Task: estimate the r²SCAN result for the (102) face of ordered Mg0.25Cd0.25Zn0.5Te in I-4, No. 82.
Answer: specific surface energy 0.32 J/m²

Task: estimate the r²SCAN result for the (221) face of IrZn3 in Pm-3m, No. 221.
Answer: specific surface energy 1.21 J/m²

Task: estimate the r²SCAN result for Cr3FeO8Zn2 in R-3m, No. 166.
Answer: volume per atom 10.4 Å3/atom

Task: estimate the r²SCAN result for the (211) face of Sb3Zr4 in I-43d, No. 220.
Answer: specific surface energy 1.28 J/m²

Q: What does the study of a defect in HSE06 (with r²SCAN+rVV10's lattice and size correction) give for a copper interstitial in ordered CuGaTe1.5S0.5 in C2, No. 5?
A: The depth of the defect donor level from the conduction band edge (HSE06 hybrid functional) is 0.13 eV, the EA − E_VBM of the defect (HSE06) is 1.43 eV and the deepest defect energy level above the VBM or below the CBM, whichever is closer (DFT-HSE06) is 0.13 eV.

Q: What does HSE06 give for ordered Mg0.75Zn0.25Se in I-42m, No. 121?
A: The calculated VBM–CBM gap is 3.29 eV.

Q: What does r²SCAN give for the (221) surface of Fe4Ni3 in P-1?
A: The electron work function is 4.89 eV.

As measured, CdCsSe3Y (Cmcm) has an optical gap of 2.54 eV (for light along the 11.1 Å axis, at an unstated temperature, by optical absorption, on a single crystal).
Task: estimate the r²SCAN result for CdCsSe3Y in Cmcm, No. 63.
Answer: calculated VBM–CBM gap 2.70 eV

Q: What does r²SCAN+rVV10 give for the (001) face of Na2Sc3Te6 in C2/m, No. 12?
A: The electron work function is 3.35 eV.

Task: estimate the the study of adsorption in HSE06 (starting from r²SCAN's structures) result for the (10-11) face of Mo3N2 in R-3m, No. 166.
Answer: E_ads(H) from HSE06 -1.212 eV

Task: estimate the r²SCAN+rVV10 result for the (201) face of AlGaP4Sr3 in C2, No. 5.
Answer: specific surface energy 0.81 J/m²

Task: estimate the HSE06 result for Bi4Mn3O12Sc in C2, No. 5.
Answer: calculated minimum vertical gap between the valence and conduction bands 2.71 eV, density 8.02 g cm⁻³ and formation energy with respect to competing phases 47 meV/atom

Task: estimate the r²SCAN result for Sr2Zn3 in Cmcm, No. 63.
Answer: surface energy of the most stable facet and termination 0.36 J/m² and electron work function for the energetically most favorable surface orientation and termination 2.54 eV

Task: estimate the r²SCAN result for AuMgO2 in Cmmm, No. 65.
Answer: surface energy of the most stable facet and termination 0.62 J/m² and electron work function for the energetically most favorable surface orientation and termination 6.22 eV

Q: What does r²SCAN give for YNiBC in P4/nmm?
A: The density is 5.88 g cm⁻³, the formation energy with respect to competing phases is -23 meV/atom, the E_coh per atom is 6.25 eV/atom and the N(EF) is 0.17 per eV per atom.

Q: What does r²SCAN give for an interstitial helium atom in Al3CZr5 in P6_3/mcm, No. 193?
A: The binding energy of a single interstitial He atom is -2.23 eV, the effective volume of one added helium atom is 7.8 Å^3 and the difference in total cell magnetic moment (with minus without one interstitial He atom) is 0.00 Bohr magnetons.

Q: What does r²SCAN give for the (001) surface of Li3TaO4 in P2/c?
A: The specific surface energy is 0.97 J/m².

Q: What does r²SCAN give for the (11-22) surface of ScPdSn in P-62c?
A: The specific surface energy is 1.10 J/m².

Q: What does r²SCAN give for the (010) face of AlCo3Fe2 in Cmmm, No. 65?
A: The specific surface energy is 2.41 J/m².

Q: What does r²SCAN give for CuGe2Sb3 in Cc, No. 9?
A: The K0 is 56 GPa.

Q: What does r²SCAN give for the (110) face of elemental manganese in P4_132, No. 213?
A: The specific surface energy is 1.84 J/m².

Q: What does r²SCAN+rVV10 give for L-FMg2N?
A: The formation energy from the elements is -2.06 eV/atom.

Task: estimate the r²SCAN+rVV10 result for CN4Si2 in C2, No. 5 (no spin).
Answer: volume per atom 12.7 Å3/atom

Task: estimate the r²SCAN result for Cu3DyMn4O12 in Im-3, No. 204.
Answer: modulus of elasticity in shear 115 GPa and Young's modulus E 297 GPa